DFT results

NbZrO4 in P-4m2 by DFT-PBEsol → calculated density 6.447 g/cm3, nearest-neighbor distance averaged over all atoms 2.056 Å, unit cell dimension a 3.555 Å, unit-cell edge length c 5.055 Å, average nearest-neighbor distance at the 4-coordinate Nb site 2.040 Å
PbCdS2 (lead cadmium sulfide) in Cm, no. 8 by r2SCAN+rVV10 → calculated density 6.724 g/cm3, nearest-neighbor distance averaged over all atoms 2.681 Å, unit cell dimension a 11.81 Å, length of lattice vector b 3.926 Å, unit-cell edge length c 4.087 Å, conventional unit cell angle β 90.03 °
AlBNAs in R3m, no. 160 by DFT-PBEsol → calculated density 4.248 g/cm3, nearest-neighbor distance averaged over all atoms 1.791 Å, unit cell dimension a 3.249 Å, unit-cell edge length c 16.26 Å, average nearest-neighbor distance at the 3-coordinate Al site 1.952 Å
Li-La-In compound Li2LaIn in Fm-3m, no. 225 by DFT-PBE → calculated density 4.907 g/cm3, nearest-neighbor distance averaged over all atoms 3.087 Å, unit cell dimension a 7.128 Å, average nearest-neighbor distance at the 8-coordinate La site 3.087 Å
tantalum disilicide in P6/mmm, no. 191 by DFT-PBEsol → calculated density 9.103 g/cm3, nearest-neighbor distance averaged over all atoms 2.554 Å, unit cell dimension a 4.358 Å, unit-cell edge length c 2.630 Å, minimum pair distance r_min around Ta sites 2.630 Å [observed: TaSi2 (hexagonal, P6222): density 9.14 g/cm³ (theoretical density)]
Sr2OsO2S2 in Imm2 by DFT-PBE → calculated density 5.871 g/cm3, nearest-neighbor distance averaged over all atoms 2.314 Å, unit cell dimension a 3.884 Å, length of lattice vector b 4.656 Å, unit-cell edge length c 14.44 Å, average nearest-neighbor distance at the 3-coordinate Os site 1.974 Å
InZnAs (indium zinc arsenide) in F-43m, no. 216 by DFT-PBEsol → calculated density 6.120 g/cm3, nearest-neighbor distance averaged over all atoms 2.822 Å, unit cell dimension a 6.518 Å, average nearest-neighbor distance at the 4-coordinate In site 2.822 Å
Ni-Fe-Sn compound Ni3Fe3Sn2 in P-6m2, no. 187 by DFT-PBEsol → calculated density 9.400 g/cm3, nearest-neighbor distance averaged over all atoms 2.514 Å, unit cell dimension a 5.256 Å, unit-cell edge length c 4.289 Å, average nearest-neighbor distance at the 12-coordinate Ni site 2.618 Å
Al2AsP in F-43m by DFT-PBEsol → calculated density 3.064 g/cm3, nearest-neighbor distance averaged over all atoms 2.397 Å, unit cell dimension a 11.15 Å, average nearest-neighbor distance at the 4-coordinate P site 2.390 Å
WMoS6 (tungsten molybdenum sulfide) in P4mm, no. 99 by DFT-PBEsol → calculated density 3.391 g/cm3, nearest-neighbor distance averaged over all atoms 2.206 Å, unit cell dimension a 6.295 Å, unit-cell edge length c 5.834 Å, mean radius of the first coordination shell around the sulfur site 2.265 Å
In2PSb in P3m1, no. 156 by DFT-PBE → calculated density 5.077 g/cm3, nearest-neighbor distance averaged over all atoms 2.661 Å, unit cell dimension a 4.438 Å, unit-cell edge length c 7.331 Å, average nearest-neighbor distance at the 4-coordinate In site 2.732 Å
NbTeF2 in P4/mmm, no. 123 by DFT-PBEsol → calculated density 4.883 g/cm3, nearest-neighbor distance averaged over all atoms 2.188 Å, unit cell dimension a 4.044 Å, unit-cell edge length c 5.377 Å, average nearest-neighbor distance at the 2-coordinate Te site 2.688 Å
Mn3S2Te in P3m1, no. 156 by DFT-PBE (remark: not the ground state) → calculated density 3.953 g/cm3, nearest-neighbor distance averaged over all atoms 2.471 Å, unit cell dimension a 4.096 Å, unit-cell edge length c 10.31 Å, average nearest-neighbor distance at the 4-coordinate Mn site 2.541 Å
Mg-Ni compound Mg2Ni in I4/mcm, no. 140 by DFT-PBE → calculated density 3.442 g/cm3, nearest-neighbor distance averaged over all atoms 2.655 Å, unit cell dimension a 6.229 Å, unit-cell edge length c 5.336 Å, minimum pair distance r_min around Ni sites 2.655 Å [observed: Mg2Ni (hexagonal, P6222): density 3.43 g/cm³ (calculated from unit cell)]
Mn6IrCoN2 (manganese iridium cobalt nitride) in Fm-3m, no. 225 by DFT-PBE → calculated density 9.526 g/cm3, nearest-neighbor distance averaged over all atoms 2.034 Å, unit cell dimension a 7.515 Å, average nearest-neighbor distance at the 12-coordinate Co site 2.657 Å
LaNbC2 (lanthanum niobium carbide) in R-3m, no. 166 by DFT-PBEsol → calculated density 7.455 g/cm3, nearest-neighbor distance averaged over all atoms 2.347 Å, unit cell dimension a 3.324 Å, unit-cell edge length c 17.87 Å, average nearest-neighbor distance at the 6-coordinate La site 2.629 Å
FeCoPtRh in Pmmm by DFT-PBEsol → calculated density 13.34 g/cm3, nearest-neighbor distance averaged over all atoms 2.613 Å, unit cell dimension a 3.643 Å, length of lattice vector b 3.747 Å, unit-cell edge length c 3.764 Å, average nearest-neighbor distance at the 12-coordinate Rh site 2.629 Å
Pb3ZnSe4 (lead zinc selenide) in P3m1, no. 156 by DFT-PBEsol → calculated density 6.402 g/cm3, nearest-neighbor distance averaged over all atoms 2.702 Å, unit cell dimension a 4.112 Å, unit-cell edge length c 17.77 Å, average nearest-neighbor distance at the 4-coordinate Pb site 2.950 Å
BaSrHf2S6 (barium strontium hafnium sulfide) in P-6m2, no. 187 by DFT-PBE → calculated density 5.127 g/cm3, nearest-neighbor distance averaged over all atoms 2.716 Å, unit cell dimension a 6.845 Å, unit-cell edge length c 6.179 Å, average nearest-neighbor distance at the 6-coordinate Hf site 2.539 Å
Cu-Fe-Co-Ni compound CuFe2Co2Ni7 in P-4m2, no. 115 by DFT-PBEsol → calculated density 9.155 g/cm3, nearest-neighbor distance averaged over all atoms 2.440 Å, unit cell dimension a 3.501 Å, unit-cell edge length c 10.42 Å, average nearest-neighbor distance at the 12-coordinate Cu site 2.483 Å
rock-salt lanthanum monophosphide in Fm-3m, no. 225 by DFT-PBE → calculated density 5.097 g/cm3, nearest-neighbor distance averaged over all atoms 3.025 Å, unit cell dimension a 6.049 Å, average nearest-neighbor distance at the 6-coordinate P site 3.025 Å [observed: density 5.22 g/cm³, a = 6.01 Å (rock-salt)]
α-quartz GeO2 in P3121 by DFT-PBEsol → calculated density 4.252 g/cm3, nearest-neighbor distance averaged over all atoms 1.752 Å, unit cell dimension a 4.987 Å, unit-cell edge length c 5.691 Å, minimum pair distance r_min around Ge sites 1.752 Å [observed: density 4.228 g/cm³ (α-quartz type, 298 K), a = 4.987, c = 5.652 Å (alpha-quartz type, 300 K, diffraction)]
MgInP2C2 in Pmm2 by DFT-PBEsol → calculated density 3.758 g/cm3, nearest-neighbor distance averaged over all atoms 1.956 Å, unit cell dimension a 2.591 Å, length of lattice vector b 5.376 Å, unit-cell edge length c 7.142 Å, average nearest-neighbor distance at the 3-coordinate P site 2.331 Å
TiVC2 (titanium vanadium carbide) in Imma, no. 74 by DFT-PBE → calculated density 5.320 g/cm3, nearest-neighbor distance averaged over all atoms 2.112 Å, unit cell dimension a 6.004 Å, length of lattice vector b 8.501 Å, unit-cell edge length c 6.009 Å
Mn-Fe-Co-Ni compound MnFe4Co2Ni3 in P4mm, no. 99 by DFT-PBE → calculated density 8.542 g/cm3, nearest-neighbor distance averaged over all atoms 2.482 Å, unit cell dimension a 2.498 Å, unit-cell edge length c 17.82 Å, average nearest-neighbor distance at the 12-coordinate Co site 2.494 Å
Hf3SnO8 (hafnium tin oxide) in P-4m2, no. 115 by DFT-PBE → calculated density 9.360 g/cm3, nearest-neighbor distance averaged over all atoms 2.059 Å, unit cell dimension a 3.603 Å, unit-cell edge length c 10.69 Å, average nearest-neighbor distance at the 4-coordinate Sn site 2.068 Å
PbHgSe2 (lead mercury selenide) in P3m1, no. 156 by rev-vdW-DF2 → calculated density 8.167 g/cm3, nearest-neighbor distance averaged over all atoms 2.796 Å, unit cell dimension a 4.200 Å, unit-cell edge length c 15.06 Å, mean radius of the first coordination shell around the mercury site 2.841 Å
BaSrZrPbO6 in Pmmm by DFT (LDA) → calculated density 7.089 g/cm3, nearest-neighbor distance averaged over all atoms 2.236 Å, unit cell dimension a 4.183 Å, length of lattice vector b 5.871 Å, unit-cell edge length c 5.907 Å, average nearest-neighbor distance at the 6-coordinate Pb site 2.110 Å
HfVSe4 (hafnium vanadium selenide) in Pc, no. 7 by DFT-PBEsol → calculated density 7.028 g/cm3, nearest-neighbor distance averaged over all atoms 2.446 Å, unit cell dimension a 6.263 Å, length of lattice vector b 6.253 Å, unit-cell edge length c 6.606 Å, conventional unit cell angle β 95.16 °
AgFeAsCl in R3m, no. 160 by DFT-PBEsol (remark: not the ground state) → calculated density 6.787 g/cm3, nearest-neighbor distance averaged over all atoms 2.389 Å, unit cell dimension a 3.162 Å, unit-cell edge length c 23.24 Å, average nearest-neighbor distance at the 6-coordinate Fe site 2.385 Å
TaReMo2P4 (tantalum rhenium molybdenum phosphide) in Pmm2, no. 25 by DFT-PBE → calculated density 9.586 g/cm3, nearest-neighbor distance averaged over all atoms 2.466 Å, unit cell dimension a 3.198 Å, length of lattice vector b 3.255 Å, unit-cell edge length c 11.37 Å, average nearest-neighbor distance at the 6-coordinate Re site 2.473 Å
wurtzite AlAs in P63mc by DFT-PBEsol → calculated density 3.692 g/cm3, nearest-neighbor distance averaged over all atoms 2.457 Å, unit cell dimension a 4.008 Å, unit-cell edge length c 6.588 Å, average nearest-neighbor distance at the 4-coordinate As site 2.460 Å [observed: AlAs (zincblende, F-43m): density 3.7 g/cm³ (298 K)]